Calculated properties

formula	space group	system	method	volume [Å^3/atom]	experiment
Cr1 F2 O6 V3	Amm2	-	PBE+U	11	-
In1 Nb1 S2 Se2	Pm	uniaxially strained by +0.75% along [001]	PBE+D3(BJ)	23	-
rock-salt SiC	Fm-3m	-	PBEsol	8	SiC (R3m): volume = 10.35 Å³/atom (diffraction)
cubic SrCoO₃	-	under biaxial strain of +2% in the (111) plane	PBEsol	11	unstrained SrCoO3 (Pm-3m): volume = 11.23 Å³/atom (diffraction)
Cr1 N3 Nb2	P6̄m2	-	SevenNet-l3i5 (machine-learned potential)	10	-
MgCd7O8	P3m1	-	r2SCAN	16	-
Ge2ZrNbO6	Amm2	-	r2SCAN	14	-
Al2 N1 P1	R3m	under biaxial strain of +1.5% in the (0001) plane	PBE+D3(BJ)	15	-
Cu1 I2 Ir2 P2	F4̄3m	-	MACE-MPA-0 (machine-learned potential)	22	-
Ag2 Si2 Sr1	I4/mmm	under biaxial strain of +2% in the (001) plane	PBE+D3	20	unstrained Ag2 Si2 Sr1 (I4/mmm): volume = 20.11 Å³/atom (diffraction)
Li6BiAsO8	P2	-	SevenNet-l3i5 (machine-learned potential)	10	-
hexagonal MoP	-	-	LDA	14	volume = 14.35 Å³/atom (diffraction)
Hf1 Rh3	Pm3̄m	-	SCAN	15	volume = 14.96 Å³/atom (diffraction)
Co1 Ni1 Pt2	Pmmm	under biaxial strain of +3% in the (100) plane	PET-OMat-S (machine-learned potential)	14	-
In2GaAlN4	P3m1	-0.8% biaxial strain in the (0001) plane	PBEsol	13	-
CsCl-type CsF	-	-	SevenNet-0 (machine-learned potential)	25	CsF (Fm-3m): volume = 27.11 Å³/atom (diffraction)